Calculated properties

vdW-DF-cx gives chalcopyrite cadmium silicon phosphide an isotropic shear modulus of 38.8 GPa, an isotropic Young's modulus of 100 GPa, an isotropic Poisson's ratio of 0.294, an elastic constant C11 of 121 GPa, an elastic constant C12 of 60.3 GPa and an elastic constant C13 of 66.3 GPa. revTPSS gives C14 Laves phase TiCr2 an isotropic shear modulus of 78.6 GPa, an isotropic Young's modulus of 210 GPa, an isotropic Poisson's ratio of 0.338, an elastic constant C11 of 344 GPa, an elastic constant C12 of 152 GPa and an elastic constant C13 of 159 GPa. When CdSnAs2 (I-42d) is measured, the Young's modulus is 75.3 GPa. BEEF-vdW predicts that chalcopyrite CdSnAs2 in I-42d has an isotropic shear modulus of 21.8 GPa, an isotropic Young's modulus of 56.0 GPa, an isotropic Poisson's ratio of 0.286, an elastic constant C11 of 63.0 GPa, an elastic constant C12 of 34.0 GPa and an elastic constant C13 of 34.5 GPa. Experimentally, CoSb3 (Im-3) has a shear modulus of 57 GPa (skutterudite, 298 K, 95% dense), a Young's modulus of 136 GPa (skutterudite, 298 K, 99% dense) and a Poisson's ratio of 0.2 (skutterudite, 298 K, 99% dense). PBE gives skutterudite cobalt triantimonide an isotropic shear modulus of 57.9 GPa, an isotropic Young's modulus of 141 GPa, an isotropic Poisson's ratio of 0.222, an elastic constant C11 of 182 GPa, an elastic constant C12 of 36.3 GPa and an elastic constant C13 of 36.3 GPa. Measurements on Mg3Al2Si3O12 (Ia-3d) find a shear modulus of 89.6 GPa (pyrope, 298 K, Voigt-Reuss-Hill average), a Poisson's ratio of 0.28 (pyrope garnet), a C11 of 296.2 GPa (pyrope, garnet, single crystal, 298 K) and a C12 of 111.1 GPa (pyrope, garnet, single crystal, 298 K). PBE+D3 gives pyrope (Mg3Al2Si3O12) an isotropic shear modulus of 88.8 GPa, an isotropic Young's modulus of 226 GPa, an isotropic Poisson's ratio of 0.273, an elastic constant C11 of 285 GPa, an elastic constant C12 of 106 GPa and an elastic constant C13 of 106 GPa. r2SCANh predicts that Y-124 in Cmmm, No. 65 has an isotropic shear modulus of 48.1 GPa, an isotropic Young's modulus of 127 GPa, an isotropic Poisson's ratio of 0.321, an elastic constant C11 of 295 GPa, an elastic constant C12 of 74.0 GPa and an elastic constant C13 of 112 GPa. revPBE+D3 gives dicalcium ferrite in Pnma, No. 62 an isotropic shear modulus of 49.1 GPa, an isotropic Young's modulus of 130 GPa, an isotropic Poisson's ratio of 0.323, an elastic constant C11 of 183 GPa, an elastic constant C12 of 88.6 GPa and an elastic constant C13 of 85.7 GPa. As measured, MgTi2O5 (Cmcm) has a Young's modulus of 241 GPa (polycrystal). PBE+D3 predicts that karrooite (magnesium dititanate) has an isotropic shear modulus of 72.6 GPa, an isotropic Young's modulus of 190 GPa, an isotropic Poisson's ratio of 0.311, an elastic constant C11 of 315 GPa, an elastic constant C12 of 153 GPa and an elastic constant C13 of 106 GPa. Experimentally, V3Si (Pm-3n) has a Young's modulus of 213 GPa (ultrasonic), a Poisson's ratio of 0.298, a C11 of 287.3 GPa (A15, single crystal, 298 K) and a C12 of 151 GPa (single crystal, 77 K, ultrasonic). r2SCAN+D3 gives A15 trivanadium silicide in Pm-3n, No. 223 an isotropic shear modulus of 91.2 GPa, an isotropic Young's modulus of 240 GPa, an isotropic Poisson's ratio of 0.314, an elastic constant C11 of 351 GPa, an elastic constant C12 of 146 GPa and an elastic constant C13 of 146 GPa. BEEF-vdW gives hübnerite (manganese tungstate) an isotropic shear modulus of 43.3 GPa, an isotropic Young's modulus of 115 GPa, an isotropic Poisson's ratio of 0.332, an elastic constant C11 of 178 GPa, an elastic constant C12 of 70.9 GPa and an elastic constant C13 of 88.6 GPa. vdW-DF2 gives sphene (calcium titanium silicate) in C2/c, No. 15 an isotropic shear modulus of 69.9 GPa, an isotropic Young's modulus of 176 GPa, an isotropic Poisson's ratio of 0.257, an elastic constant C11 of 180 GPa, an elastic constant C12 of 71.6 GPa and an elastic constant C13 of 59.6 GPa. As measured, Mn2SiO4 (Pnma) has a shear modulus of 54.6 GPa (olivine, single crystal, 298 K, Hill average of single-crystal constants, resonance) and a Poisson's ratio of 0.315 (300 K, isotropic aggregate average, from elastic constants). AM05 predicts that tephroite (manganese orthosilicate) has an isotropic shear modulus of 41.8 GPa, an isotropic Young's modulus of 112 GPa, an isotropic Poisson's ratio of 0.344, an elastic constant C11 of 150 GPa, an elastic constant C12 of 86.5 GPa and an elastic constant C13 of 80.9 GPa. In experiments on AgBr (Fm-3m), the shear modulus is 8.78 GPa (rock salt, single crystal, 300 K, Hill average of measured single-crystal constants, ultrasonic pulse), the Young's modulus is 24.7 GPa, the Poisson's ratio is 0.401 (isotropic-solid value), the C11 is 56 GPa (NaCl structure) and the C12 is 33 GPa (single crystal, 293 K, ultrasonic). PBE predicts that rocksalt silver bromide has an isotropic shear modulus of 8.58 GPa, an isotropic Young's modulus of 24.0 GPa, an isotropic Poisson's ratio of 0.397, an elastic constant C11 of 52.8 GPa, an elastic constant C12 of 31.7 GPa and an elastic constant C13 of 31.7 GPa. Experimentally, LaAl2 (Fd-3m) has a C11 of 144 GPa. r2SCAN predicts that cubic Laves phase LaAl2 in Fd-3m has an isotropic shear modulus of 48.4 GPa, an isotropic Young's modulus of 118 GPa, an isotropic Poisson's ratio of 0.219, an elastic constant C11 of 147 GPa, an elastic constant C12 of 31.6 GPa and an elastic constant C13 of 31.6 GPa. Experiment gives CaMg(CO3)2 (R-3) a shear modulus of 45.7 GPa (295 K, Voigt-Reuss-Hill average of measured elastic constants), a Young's modulus of 116.6 GPa (dolomite), a Poisson's ratio of 0.3 (dolomite, isotropic polycrystalline average), a C11 of 205 GPa (ultrasonic), a C12 of 71 GPa (dolomite, 298 K) and a C13 of 57.4 GPa (ultrasonic). BLYP gives dolomite CaMg(CO3)2 in R-3 an isotropic shear modulus of 42.9 GPa, an isotropic Young's modulus of 110 GPa, an isotropic Poisson's ratio of 0.283, an elastic constant C11 of 183 GPa, an elastic constant C12 of 61.3 GPa and an elastic constant C13 of 49.4 GPa. LAK gives Mg7Si4O14(OH)2 in C2, No. 5 an isotropic shear modulus of 99.1 GPa, an isotropic Young's modulus of 243 GPa and an isotropic Poisson's ratio of 0.228. Measurements on BaZrO3 (Pm-3m) find a shear modulus of 103 GPa, a Young's modulus of 240.5 GPa (polycrystal, 96% dense, 298 K) and a Poisson's ratio of 0.31. BEEF-vdW predicts that cubic perovskite barium zirconate has an isotropic shear modulus of 92.4 GPa, an isotropic Young's modulus of 229 GPa, an isotropic Poisson's ratio of 0.239, an elastic constant C11 of 284 GPa, an elastic constant C12 of 77.8 GPa and an elastic constant C13 of 77.8 GPa. Experimentally, ZrO2 (P21/c) has a shear modulus of 97 GPa (monoclinic, polycrystal, extrapolated to zero porosity), a Young's modulus of 240 GPa (monoclinic, ceramic) and a Poisson's ratio of 0.3 (monoclinic, ceramic). BEEF-vdW gives monoclinic zirconia in P21/c, No. 14 an isotropic shear modulus of 82.5 GPa, an isotropic Young's modulus of 215 GPa, an isotropic Poisson's ratio of 0.301, an elastic constant C11 of 306 GPa, an elastic constant C12 of 152 GPa and an elastic constant C13 of 90.1 GPa. Experiment gives Sr2RuO4 (I4/mmm) a shear modulus of 66.8 GPa (a Voigt average, at room temperature, from the elastic constants, on a single crystal), a C11 of 232 GPa (single crystal, 300 K, resonant ultrasound spectroscopy), a C12 of 128 GPa (single crystal, 4 K, pulse-echo ultrasound) and a C13 of 85 GPa (tetragonal layered perovskite, single crystal, 4 K, resonant ultrasound spectroscopy). AM05 predicts that K2NiF4-type distrontium ruthenate has an isotropic shear modulus of 66.1 GPa, an isotropic Young's modulus of 172 GPa, an isotropic Poisson's ratio of 0.304, an elastic constant C11 of 250 GPa, an elastic constant C12 of 145 GPa and an elastic constant C13 of 73.9 GPa. As measured, LiNbO3 (R3c) has a shear modulus of 66.86 GPa (trigonal, single crystal, 298 K, Hill average of single-crystal constants, adiabatic, ultrasonic pulse), a Young's modulus of 170 GPa, a Poisson's ratio of 0.25, a C11 of 203 GPa (trigonal, 298 K), a C12 of 53 GPa (single crystal) and a C13 of 75 GPa (single crystal). vdW-DF-cx gives ferroelectric lithium niobate an isotropic shear modulus of 66.7 GPa, an isotropic Young's modulus of 168 GPa, an isotropic Poisson's ratio of 0.257, an elastic constant C11 of 202 GPa, an elastic constant C12 of 61.0 GPa and an elastic constant C13 of 70.2 GPa. In experiments on MgF2 (P42/mnm), the shear modulus is 54.31 GPa (rutile, single crystal, 298 K, Hill average from single-crystal constants, ultrasonic pulse), the Young's modulus is 114 GPa (298 K, Irtran 1), the Poisson's ratio is 0.28 (298 K), the C11 is 138 GPa (single crystal), the C12 is 90.03 GPa (single crystal, 300 K) and the C13 is 62.9 GPa (sellaite, single crystal). revPBE+D3 predicts that rutile magnesium fluoride has an isotropic shear modulus of 49.4 GPa, an isotropic Young's modulus of 126 GPa, an isotropic Poisson's ratio of 0.274, an elastic constant C11 of 126 GPa, an elastic constant C12 of 84.8 GPa and an elastic constant C13 of 57.0 GPa. Measurements on Tl3AsSe3 (R3m) find a C11 of 33.9 GPa (acoustic velocity). BLYP gives thallium arsenic selenide in R3m, No. 160 (remark: it relaxed far from the starting structure) an isotropic shear modulus of 0.947 GPa, an isotropic Young's modulus of 2.52 GPa, an isotropic Poisson's ratio of 0.330, an elastic constant C11 of 6.2 GPa, an elastic constant C12 of 2.6 GPa and an elastic constant C13 of 1.6 GPa. When SiC (F-43m) is measured, the shear modulus is 192 GPa (zinc blende (3C, beta), quoted earlier experiment), the Young's modulus is 430 GPa (β, cubic), the Poisson's ratio is 0.14 (3C (β)), the C11 is 390 GPa (cubic) and the C12 is 142 GPa (cubic). r2SCAN gives 3C-silicon carbide an isotropic shear modulus of 203 GPa, an isotropic Young's modulus of 469 GPa, an isotropic Poisson's ratio of 0.156, an elastic constant C11 of 414 GPa, an elastic constant C12 of 134 GPa and an elastic constant C13 of 134 GPa. LDA gives chromium arsenide in Pnma, No. 62 an isotropic shear modulus of 105 GPa, an isotropic Young's modulus of 262 GPa, an isotropic Poisson's ratio of 0.249, an elastic constant C11 of 311 GPa, an elastic constant C12 of 139 GPa and an elastic constant C13 of 139 GPa.